Simulation summary

According to DFT (PBEsol), CaRh₂AlSi in I4mm (under 5 GPa) (remark: without LO-TO splitting) has a highest-frequency Γ mode without LO–TO splitting of 414 cm⁻¹.

At the r2SCAN meta-GGA level, W₃Si₄ in I4/mmm (sheared by +1.12% between the [110] and [001] axes) (remark: without LO-TO splitting) shows a highest-frequency Γ mode without LO–TO splitting of 443 cm⁻¹.

According to r2SCAN meta-GGA, alpha-Al₄SiC₄ ((0001) in-plane biaxial strain of +1.5%, no out-of-plane cell relaxation) (remark: without LO-TO splitting) has a highest-frequency Γ mode without LO–TO splitting of 909 cm⁻¹.

According to BEEF-vdW, Y₃InN in Pm3̄m (remark: without LO-TO splitting) has a highest-frequency Γ mode without LO–TO splitting of 390 cm⁻¹.

At the r2SCAN meta-GGA level, Sc₃Co₂Ga in P4/mmm (uniaxially strained by -3.6% along [001], zero transverse strain) (remark: without LO-TO splitting) shows a highest-frequency Γ mode without LO–TO splitting of 299 cm⁻¹.

At the HSEsol level, Co₄NbV₃ in I4/mmm (remark: without LO-TO splitting) shows a highest-frequency Γ mode without LO–TO splitting of 337 cm⁻¹.

At the r2SCAN meta-GGA level, KRuF6 in R-3 (remark: without LO-TO splitting) shows a highest-frequency Γ mode without LO–TO splitting of 659 cm⁻¹.

At the EAM (force field) level, Ta2AlCo5 in C222 (+1.2% uniaxial strain along [100]) (remark: without LO-TO splitting) shows a highest-frequency Γ mode without LO–TO splitting of 342 cm⁻¹.

At the HSE06 hybrid DFT level, ordered MgAs₀.₅P₃.₅ in P1 (remark: without LO-TO splitting) shows a highest-frequency Γ mode without LO–TO splitting of 495 cm⁻¹.

At the HSE06 hybrid DFT level, NbZn2Ga in P4/mmm (-2.25% uniaxial strain along [100]) (remark: without LO-TO splitting) shows a highest-frequency Γ mode without LO–TO splitting of 258 cm⁻¹.

At the PET-OMat-S (machine-learned potential) level, NbMnRuIr in F4̄3m ((111)-plane biaxial strain: +0.5%) (remark: without LO-TO splitting) shows a highest-frequency Γ mode without LO–TO splitting of 216 cm⁻¹.

According to PET-OMAD-S (machine-learned potential), ordered Hf₀.₅Ti₀.₅RuO₄ in Cmmm (remark: without LO-TO splitting) has a highest-frequency Γ mode without LO–TO splitting of 806 cm⁻¹.

At the HSE06+D3(BJ) level, Ge2SSe3 in Cm (remark: without LO-TO splitting) shows a highest-frequency Γ mode without LO–TO splitting of 424 cm⁻¹.

At the DFT-LDA level, ScPt₂Ni in P4/mmm (remark: without LO-TO splitting) shows a highest-frequency Γ mode without LO–TO splitting of 275 cm⁻¹.

According to vdW-DF2, Li₂ZnSiS₄ in I4̄2m (remark: without LO-TO splitting) has a highest-frequency Γ mode without LO–TO splitting of 480 cm⁻¹.

At the EAM (force field) level, B2 NiAl in Pm3̄m (remark: without LO-TO splitting) shows a highest-frequency Γ mode without LO–TO splitting of 274 cm⁻¹.

At the r2SCAN meta-GGA level, RbMg₄Bi₃ in P4/mmm (remark: without LO-TO splitting) shows a highest-frequency Γ mode without LO–TO splitting of 262 cm⁻¹.

According to r2SCAN+rVV10, WMo₂STe₃Se₂ in Cm (remark: without LO-TO splitting) has a highest-frequency Γ mode without LO–TO splitting of 376 cm⁻¹.

At the DFT-LDA level, SrZnAsF in P4/nmm (remark: without LO-TO splitting) shows a highest-frequency Γ mode without LO–TO splitting of 308 cm⁻¹.

According to HSE06 hybrid DFT, SrMgPtGe₂ in I4̄m2 (remark: without LO-TO splitting) has a highest-frequency Γ mode without LO–TO splitting of 288 cm⁻¹.

According to DFT (PBEsol), YCo₂BGe in I4mm (remark: without LO-TO splitting) has a highest-frequency Γ mode without LO–TO splitting of 506 cm⁻¹.

According to r2SCAN meta-GGA, ordered In₀.₂₅Ga₀.₂₅Al₀.₅P in P4̄2m (+2.4% axial strain in the [001] direction) (remark: without LO-TO splitting) has a highest-frequency Γ mode without LO–TO splitting of 419 cm⁻¹.

According to r2SCAN meta-GGA, CsRbSn2O3 in R-3m (-0.8% biaxial strain in the (10-10) plane) (remark: without LO-TO splitting) has a highest-frequency Γ mode without LO–TO splitting of 698 cm⁻¹.

According to r2SCAN meta-GGA, ordered GaP₀.₄As₀.₄Sb₀.₂ in I4̄m2 (remark: without LO-TO splitting) has a highest-frequency Γ mode without LO–TO splitting of 354 cm⁻¹.

According to HSE06 hybrid DFT, Zr₂Fe₂Al in Immm (+1.5% axial strain in the [100] direction) (remark: without LO-TO splitting) has a highest-frequency Γ mode without LO–TO splitting of 325 cm⁻¹.

At the rVV10 level, Sb₂Te in P4/nmm (remark: without LO-TO splitting) shows a highest-frequency Γ mode without LO–TO splitting of 127 cm⁻¹. As measured, Sb2Te (P-3m1) has a highest zone-centre phonon of 162 cm⁻¹ (film, Raman at room temperature).

At the PET-OMat-S (machine-learned potential) level, Ba₂In₆BiSb in Amm2 (remark: without LO-TO splitting) shows a highest-frequency Γ mode without LO–TO splitting of 129 cm⁻¹.

At the DFT (PBEsol) level, LaLuZrGa₂ in I4̄m2 (under 2 GPa) (remark: without LO-TO splitting) shows a highest-frequency Γ mode without LO–TO splitting of 229 cm⁻¹.

According to r2SCAN meta-GGA, Cd₃Hg₃Se₂S₄ in Cm (remark: without LO-TO splitting) has a highest-frequency Γ mode without LO–TO splitting of 280 cm⁻¹.

According to PET-OMat-S (machine-learned potential), ordered InAs₀.₄Sb₀.₆ in Imm2 ((001)-plane biaxial strain: -3%) (remark: without LO-TO splitting) has a highest-frequency Γ mode without LO–TO splitting of 205 cm⁻¹.

According to DFT (PBEsol), chalcopyrite AgAlSe₂ (-1% axial strain in the [100] direction) (remark: without LO-TO splitting) has a highest-frequency Γ mode without LO–TO splitting of 353 cm⁻¹.

At the HSE06 hybrid DFT level, ScPdAuSn in F4̄3m (remark: without LO-TO splitting) shows a highest-frequency Γ mode without LO–TO splitting of 196 cm⁻¹.